Simulation summary

With r2SCAN meta-GGA, we obtain for Ta₅Ru (Cmmm) a density of 16.25 g/cm3, a mean distance to the closest neighbouring atom of 2.774 Å, a cell length a of 4.649 Å, a cell parameter along the b axis of 13.75 Å, a unit cell dimension c of 3.215 Å and an average distance from the Ta site to its first coordination shell of 2.983 Å.
Calculations on LiAg4F5 (I4/m) with r2SCAN meta-GGA yield a density of 6.993 g/cm3, a mean distance to the closest neighbouring atom of 2.169 Å, a cell length a of 7.423 Å, a unit cell dimension c of 4.597 Å and an avg. NN distance at the Ag site (6 neighbors) of 2.482 Å.
Calculations on Sr2MgP2 (Cmc21) with r2SCAN meta-GGA yield a density of 3.222 g/cm3, a mean distance to the closest neighbouring atom of 2.770 Å, a cell length a of 4.333 Å, a cell parameter along the b axis of 16.42 Å, a unit cell dimension c of 7.575 Å and an average distance from the P site to its first coordination shell of 2.957 Å.
With r2SCAN meta-GGA, we obtain for zinc-blende cadmium selenide (+2% biaxial strain in the (110) plane) a density of 5.387 g/cm3, a mean distance to the closest neighbouring atom of 2.671 Å, a shortest bond length from Se to its first coordination sphere of 2.671 Å, a longest Se–neighbour distance in the first coordination sphere of 2.683 Å and a (110) out-of-plane strain of -1.936 %. Experimentally, unstrained CdSe (zinc blende, F-43m) has a density of 5.66 g/cm³.
With r2SCAN meta-GGA, we obtain for CAS2 (CaAl₂Si₂O₈) (P-3) a density of 2.767 g/cm3, a mean distance to the closest neighbouring atom of 1.694 Å, a cell length a of 5.115 Å, a unit cell dimension c of 7.368 Å and an avg. NN distance at the Ca site (6 neighbors) of 2.431 Å. Experimentally, CaAl2Si2O8 (anorthite, P-1) has a density of 2.76 g/cm³ (298 K, X-ray).
With DFT (PBEsol), we obtain for Au₂AgIn (C2/m) a density of 14.36 g/cm3, a mean distance to the closest neighbouring atom of 2.922 Å, a cell length a of 9.220 Å, a cell parameter along the b axis of 4.148 Å, a unit cell dimension c of 4.168 Å and a β (conventional cell) of 116.5 °.
Calculations on AlInGa₂O₆ (Cm) with r2SCAN+D3(BJ) yield a density of 5.730 g/cm3, a mean distance to the closest neighbouring atom of 1.872 Å, a cell length a of 14.28 Å, a cell parameter along the b axis of 3.115 Å, a unit cell dimension c of 4.916 Å and a β (conventional cell) of 91.77 °.
With r2SCAN meta-GGA, we obtain for Mg₃AuCu₂ (P-3m1) a density of 6.876 g/cm3, a mean distance to the closest neighbouring atom of 2.706 Å, a cell length a of 4.483 Å, a unit cell dimension c of 5.508 Å and an avg. NN distance at the Au site (8 neighbors) of 2.755 Å.
With r2SCAN meta-GGA, we obtain for TiNbMoCu (F-43m) (+1% biaxial strain in the (001) plane) a density of 7.978 g/cm3, a mean distance to the closest neighbouring atom of 2.728 Å, a shortest bond length from Nb to its first coordination sphere of 2.728 Å, a longest Nb–neighbour distance in the first coordination sphere of 2.728 Å and a (001) out-of-plane strain of -1.317 %.
Calculations on Cs2SrCaCl6 (Fm-3m) with HSE06 hybrid DFT yield a density of 2.915 g/cm3, a mean distance to the closest neighbouring atom of 2.976 Å, a cell length a of 11.14 Å and an avg. NN distance at the Cl site (2 neighbors) of 2.784 Å.
Calculations on Al₇As₆Sb (R3m) with r2SCAN meta-GGA yield a density of 3.794 g/cm3, a mean distance to the closest neighbouring atom of 2.470 Å, a cell length a of 4.064 Å, a unit cell dimension c of 69.78 Å and an avg. NN distance at the Al site (4 neighbors) of 2.491 Å.
Calculations on Cs₅H₃F₂ (C2/m) with r2SCAN meta-GGA yield a density of 3.930 g/cm3, a mean distance to the closest neighbouring atom of 3.060 Å, a cell length a of 14.52 Å, a cell parameter along the b axis of 4.380 Å, a unit cell dimension c of 10.78 Å and a β (conventional cell) of 119.6 °.
With DFT (PBEsol), we obtain for CuScGeS₄ (I-4) a density of 3.343 g/cm3, a mean distance to the closest neighbouring atom of 2.270 Å, a cell length a of 5.535 Å, a unit cell dimension c of 10.03 Å and an avg. NN distance at the Sc site (4 neighbors) of 2.450 Å.
Calculations on ZrCrN (P4/nmm) with r2SCAN meta-GGA yield a density of 7.166 g/cm3, a mean distance to the closest neighbouring atom of 2.114 Å, a cell length a of 3.144 Å, a unit cell dimension c of 7.374 Å and an average distance from the Cr site to its first coordination shell of 2.056 Å.
With r2SCAN meta-GGA, we obtain for Mg2TaN3 (C2/m) a density of 7.232 g/cm3, a mean distance to the closest neighbouring atom of 2.127 Å, a cell length a of 5.350 Å, a cell parameter along the b axis of 9.251 Å, a unit cell dimension c of 5.351 Å and a β (conventional cell) of 109.6 °.
With r2SCAN meta-GGA, we obtain for Ni₂CuTi (I4/mmm) a density of 8.073 g/cm3, a mean distance to the closest neighbouring atom of 2.537 Å, a cell length a of 3.659 Å, a unit cell dimension c of 7.030 Å and an avg. NN distance at the Ti site (12 neighbors) of 2.554 Å.
With DFT (PBEsol), we obtain for Ti₂SO₂ (C2) a density of 4.244 g/cm3, a mean distance to the closest neighbouring atom of 2.039 Å, a cell length a of 5.245 Å, a cell parameter along the b axis of 9.464 Å, a unit cell dimension c of 5.238 Å and a β (conventional cell) of 105.9 °.
With HSE06 hybrid DFT, we obtain for Nb₄Co₄Ga₂BiSb (I-4) a density of 9.117 g/cm3, a mean distance to the closest neighbouring atom of 2.457 Å, a cell length a of 5.817 Å, a unit cell dimension c of 11.60 Å, a Sb–neighbour distance averaged over the 4 closest atoms of 2.512 Å and a Bi–neighbour distance averaged over the 4 closest atoms of 2.562 Å.
Calculations on BaSrCuO2Se (I4/mmm) with r2SCAN meta-GGA yield a density of 5.811 g/cm3, a mean distance to the closest neighbouring atom of 2.432 Å, a cell length a of 5.615 Å, a unit cell dimension c of 14.48 Å, a Ba–neighbour distance averaged over the 4 closest atoms of 2.712 Å and a Sr–neighbour distance averaged over the 4 closest atoms of 2.604 Å.
With r2SCAN meta-GGA, we obtain for LaAgAlSi₂ (I4mm) a density of 5.453 g/cm3, a mean distance to the closest neighbouring atom of 2.700 Å, a cell length a of 4.492 Å, a unit cell dimension c of 9.960 Å and an avg. NN distance at the Ag site (5 neighbors) of 2.555 Å.
With r2SCAN meta-GGA, we obtain for sodium indate (NaInO₂) (R-3m) a density of 5.700 g/cm3, a mean distance to the closest neighbouring atom of 2.261 Å, a cell length a of 3.241 Å, a unit cell dimension c of 16.32 Å and an avg. NN distance at the Na site (6 neighbors) of 2.432 Å. Measurements on NaInO2 (R-3m) find a = 3.235 Å (rhombohedral delafossite, hexagonal setting).
Calculations on VNbW2C2 (Pm) with r2SCAN meta-GGA yield a density of 11.91 g/cm3, a mean distance to the closest neighbouring atom of 2.087 Å, a cell length a of 4.675 Å, a cell parameter along the b axis of 3.040 Å, a unit cell dimension c of 5.254 Å and a β (conventional cell) of 90.38 °.
Calculations on AuAsSe (Cm) with r2SCAN+D3(BJ) yield a density of 9.165 g/cm3, a mean distance to the closest neighbouring atom of 2.497 Å, a cell length a of 7.917 Å, a cell parameter along the b axis of 5.653 Å, a unit cell dimension c of 6.107 Å and a β (conventional cell) of 111.5 °.
With r2SCAN meta-GGA, we obtain for La₃AlS₆ (P3m1) a density of 4.252 g/cm3, a mean distance to the closest neighbouring atom of 2.720 Å, a cell length a of 4.488 Å, a unit cell dimension c of 14.24 Å and an avg. NN distance at the Al site (4 neighbors) of 2.535 Å.